Simulation summary

## orthorhombic GeMgO<sub>2</sub>S<sub>2</sub>Zn<sub>2</sub> (space group Pmm2)
DFT (PBEsol) results
calculated energy gap: 1.42 eV

## trigonal BeS<sub>2</sub>Zn (space group P3m1), -1% uniaxial deformation along [1-100]
rSCAN results
calculated energy gap: 3.48 eV

## beta-Cu<sub>2</sub>HgI<sub>4</sub> (space group I-42m), -1.5% uniaxial deformation along [001]
DFT (PBEsol) results
calculated energy gap: 0.60 eV
measured: Cu2HgI4 (I-42m): band gap = 1.96 eV (film, optical measurement)

## YLiAu4 (space group R3m)
r2SCAN meta-GGA results
calculated energy gap: 0.00 eV

## trigonal Be<sub>3</sub>Mg<sub>5</sub>S<sub>6</sub>Se<sub>2</sub> (space group P3m1)
AK13 results
calculated energy gap: 4.36 eV

## rhombohedral Al<sub>3</sub>Bi<sub>4</sub>N<sub>7</sub> (space group R3m)
HSE06 hybrid DFT results
calculated energy gap: 0.00 eV

## orthorhombic PdSi<sub>2</sub>Ti (space group Pmn2<sub>1</sub>)
DFT (PBEsol) results
calculated energy gap: 0.00 eV

## rhombohedral Cl<sub>6</sub>Na<sub>2</sub>PbSn (space group R3)
PBE0 results
calculated energy gap: 4.92 eV

## wurtzite AlAs, -2.4% uniaxial deformation along [0001]
GW (G₀W₀@HSE06) results
calculated energy gap: 2.52 eV
measured: unstrained AlAs (zincblende, F-43m): band gap = 2.15 eV (300 K, indirect, excitonic gap, photoluminescence)

## orthorhombic AlCsSSe (space group Ama2), +0.5% uniaxial deformation along [001]
r2SCAN meta-GGA results
calculated energy gap: 3.52 eV

## tetragonal ordered BeZn<sub>0.5</sub>Hg<sub>0.5</sub>S<sub>2</sub> (space group P-42m)
AK13 results
calculated energy gap: 2.75 eV

## cubic Cu<sub>4</sub>InMg (space group F-43m)
HSE06 hybrid DFT results
calculated energy gap: 0.00 eV